First-principles data

GaPdBa in #194, neutral vacant barium site (Va(Ba)), 24-atom cell, from the pure elements by r2SCAN-L (remark: doubtful: it includes the strain energy of another functional's geometry) → formation energy 2.61 eV
Y3Zn9Al2 in C2/m by GGA-PBEsol → mean density of states in a window of roughly ±0.4 eV centred on E_F 0.455 states/eV per atom
Al2Ga4N5P in #146, substitutional oxygen impurity at the nitrogen site (O(N)) (site 3 of 3), 1 in 10 by HSE → calculated largest E_g near the Fermi energy 1.401 eV, calculated E_LUMO − E_HOMO 0.268 eV, net magnetic moment of the simulation cell (spin only) 1 Bohr magnetons, largest on-site spin moment 0.137 Bohr magnetons
SrPdNiGa5 in Imm2, (010) surface, 14.2 Å film by PET-OMat-S (machine-learned potential) → surface energy γ 0.83 J/m²
Mo2Nb in #139 by GGA-PBEsol → V/N 16.0 A^3/atom
InCuSnS3 in Ama2 by GGA-PBEsol → orientationally averaged effective hole mass (harmonic average) 1.101 m_e, median of the energy distribution of optical transitions 2.962 eV
In3Al4As4Sb3 in P1, neutral Sb-on-In antisite (next to 4 Sb), 42-atom cell by r²SCAN → average outward relaxation of the first-neighbor shell around the defect 0.143 Å, maximum change in position of a host atom 0.272 Å
Ru9Ir5 in P3m1, Co substituting for Ru (site 4 of 9), 11.1% Co by HSE (remark: doubtful) → net magnetic moment of the simulation cell (spin only) 2.963 Bohr magnetons
hexagonal GaTe, substitutional phosphorus impurity at the tellurium site (P(Te)), 1 in 16 by r2SCAN+D3(BJ) → a-axis lattice constant 4.057 Å, c lattice constant 16.61 Å, ⟨d_NN⟩ (dopant site, 3-fold coordination) 2.352 Å, volume change per atom -2.891 %
Cu8CaAs4 in #87, (101) face, 10.7 Å film by GGA-PBEsol → vacuum work function 4.80 eV
InZn2Mg3 in #123 by PBEsol+D3(BJ) → mean density of states in a window of roughly ±0.2 eV centred on E_F 0.339 states/eV per atom
MnFe5Co2 in I4/mmm, neutral Mn vacancy, 32-atom cell, from the pure elements by PET-OMat-S (machine-learned potential) → formation energy 1.45 eV
YbVO4 in I41/amd by r²SCAN (remark: 4f levels left out) → calculated electronic band gap 3.31 eV; vs experiment: band gap = 3.79 eV (optical absorption)
ordered Sn0.5Ge0.5Te in #160, nanosheet, 1 layer by TASK (remark: doubtful) → E_vac − E_VBM 4.74 eV
thoreaulite (SnTa2O6) by DFT-LDA → calculated largest E_g near the Fermi energy 2.198 eV, calculated E_LUMO − E_HOMO 2.198 eV
CdBa2 in #139 by r²SCAN → a-axis lattice constant 4.286 Å, c lattice constant 15.47 Å; vs experiment: a = 4.272, c = 15.2 Å (diffraction)
MnS2 in Pm by PBEsol+DMFT → maximum long-time d-shell magnetic moment in the paramagnetic phase 2.700 Bohr magnetons, highest instantaneous on-site magnetic moment of the d electrons 3.029 Bohr magnetons
Ni3Pt4Fe2 in #12, (100) face, 7.8 Å film by GGA-PBEsol → calculated electronic band gap 0.00 eV
NiTa2Ge in #11, (001) face, 13.1 Å film by GGA-PBEsol → mean density of states in a window of roughly ±0.2 eV centred on E_F 0.752 states/eV per atom
CuNi8 in #139 by r2SCAN+rVV10 → mean density of states in a window of roughly ±0.4 eV centred on E_F 1.163 states/eV per atom, spin polarization ratio near the Fermi energy -74.71 %, largest on-site spin moment 0.778 Bohr magnetons
Mn3P in #63, (001) face, 5.2 Å film by r2SCAN+rVV10 (remark: not the ground state; doubtful: it includes the strain energy of another functional's geometry) → surface energy γ 1.47 J/m²
Al3Pd4Hf in #166 by vdW-DF2 → mean density of states in a window of roughly ±0.2 eV centred on E_F 0.486 states/eV per atom
PdRbCsSe2 in #44, (100) face, 3.8 Å film by r²SCAN → E_vac − E_VBM 3.49 eV
CrKSeTe in #160, neutral vacant tellurium site (Va(Te)), 28-atom cell by r2SCAN+rVV10 → calculated largest E_g near the Fermi energy 0.410 eV, calculated E_LUMO − E_HOMO 0.000 eV
ScSe2, substitutional zirconium impurity at the scandium site (Zr(Sc)) in a sheet, 1 in 12 by GGA-PBEsol (remark: doubtful) → calculated largest E_g near the Fermi energy 0.482 eV
AuYSi in #186 by PET-OMAD-S (machine-learned potential) → V/N 20.1 A^3/atom; vs experiment: volume = 20.03 Å³/atom (diffraction)
Rb2NiAs2 in Cmcm by r2SCAN0 → calculated largest E_g near the Fermi energy 2.501 eV, calculated E_LUMO − E_HOMO 2.501 eV
HgPtCs2Br6 in #139 by HSE12 → calculated electronic band gap 2.34 eV
Ir5Ru in #123, (110) face, 3.8 Å film by PBEsol+DMFT → maximum long-time d-shell magnetic moment in the paramagnetic phase 0.335 Bohr magnetons, highest instantaneous on-site magnetic moment of the d electrons 1.642 Bohr magnetons, quasiparticle mass enhancement factor m*/m_b 1.063
In7GaSe7S in Pm, neutral In vacancy (site 5 of 7), 32-atom cell, from the pure elements by PET-MAD-S 1.6+D3(BJ) (machine-learned potential) → formation energy 2.60 eV
AuAg3S2 in #72 by HSE → E_form -0.12 eV per atom
In2GaP2As in Cm, Ge substituting for P (site 2 of 4), 1 in 12 by HSE (remark: doubtful: it includes the strain energy of another functional's geometry) → energy of substitution 1.95 eV